First-principles data

1. WC-type TaC: PET-MAD-S 1.6 (machine-learned potential) volume 11.6 Å3/atom [lab value: TaC (Fm-3m): volume 11.04 Å³/atom (diffraction)]
2. calcite-type ScBO3 in R-3c: DFT-PBE minimum optical phonon frequency ω<sub>min</sub> at the Γ point (imaginary modes negative) 177.0 cm^-1
3. ZrNi<sub>4</sub>Pd in F-43m: DFT-PBEsol density of states within about 0.2 eV of the Fermi energy 1.042 states/eV per atom
4. La<sub>2</sub>FeZrS<sub>6</sub> in Fm-3m, on the lattice of La2FeTiS6: HSEsol calculated band gap E<sub>g</sub> 1.23 eV
5. Mg<sub>3</sub>FeF<sub>8</sub> in Cmmm: TPSS maximum spin magnetic moment on a single atom 3.416 Bohr magnetons
6. InScO3 in P3m1: GW (G0W0@PBE) calculated band gap E<sub>g</sub> 3.37 eV
7. Pt4S3Se3Te2 in Pm, +1.6% uniaxial strain along [010]: DFT-PBEsol a-axis lattice constant 5.008 Å, lattice parameter b 3.809 Å, unit cell dimension c 12.91 Å, ρ<sub>calc</sub> 9.232 g cm⁻³, average nearest-neighbor distance 2.468 Å, shortest bond length from Pt to its first coordination sphere 2.384 Å
8. Eu<sub>2</sub>PtGa<sub>10</sub> in I4/mmm: PBE+U heat of formation -0.47 eV per atom
9. LaYH<sub>2</sub>O<sub>4</sub> in Pm: DFT-PBE harmonic mean of the directional hole effective masses 2.277 m_0
10. Ti<sub>2</sub>CrFeO<sub>6</sub> in P1: PBE+U volume 11.1 Å3/atom
11. Ga<sub>2</sub>Cu in P4/mmm, on the lattice of Al2Cu: DFT-PBE (remark: without LO-TO splitting) maximum zone-center phonon frequency (no LO-TO splitting) 242 cm^-1
12. LaRuSi in P4/nmm: DFT-r2SCAN (remark: without LO-TO splitting) maximum zone-center phonon frequency (no LO-TO splitting) 352 cm^-1